Calculated properties

hybrid DFT (HSE06) run on Sr6As3P (No. 8) finished: calculated band gap = 1.15 eV
DD-r2SCANH run on Nb2SrO6 (No. 162), -2.4% isotropic strain within the (0001) plane finished: calculated band gap = 6.36 eV; vs observed: unstrained Nb2SrO6 (P21/c): band gap 4.18 eV (powder, UV-vis diffuse reflectance absorption edge)
OFR2 run on NiPtBa2O6 (No. 166), in the Sr2PtNiO6 lattice finished: calculated band gap = 0.00 eV
GLLB-SC run on wurtz-stannite ZnCu2SiS4, uniaxial [010] strain of +4.5%, laterally clamped finished: calculated band gap = 2.83 eV; vs observed: unstrained ZnCu2SiS4 (orthorhombic, wurtzite-derived, Pmn21): band gap 3.25 eV
LAK run on Ge5Si2 (No. 160) finished: calculated band gap = 0.96 eV
HSE06+D3(BJ) run on C44H34N2Se6 (No. 2) finished: calculated band gap = 0.00 eV
evGW0@r2SCAN run on AlInS2 (No. 122) finished: calculated band gap = 2.78 eV
hybrid DFT (HSE06) run on Sr2Ca2SbBiSe (No. 107), in the Ba2Ca2SbBiSe lattice finished: calculated band gap = 1.14 eV
HSE06@PBE run on anti-K2NiF4-type K4OBr2, +2% uniaxial deformation along [110] finished: calculated band gap = 2.48 eV
hybrid DFT (HSE06) run on IrSr2 (No. 225) finished: calculated band gap = 0.00 eV
rVV10 run on C14H8Se2 (P21/c), +1% biaxial strain in the (100) plane finished: calculated band gap = 2.27 eV
hybrid DFT (HSE06) run on CuBeSe2 (I-42d), +1% uniaxial strain along [110] finished: calculated band gap = 0.00 eV
vdW-DF2 run on CaH2F4 (Fddd) finished: calculated band gap = 7.29 eV
DFT (LDA) run on GaCuMn2 (No. 123) finished: calculated band gap = 0.00 eV
DFT (r2SCAN) run on In2CuAgNi2 (No. 156) finished: calculated band gap = 0.00 eV
hybrid DFT (HSE06) run on Bi2Ga2Se3Te3 (R3m), on the lattice of Bi2Sb2Se3Te3 finished: calculated band gap = 0.53 eV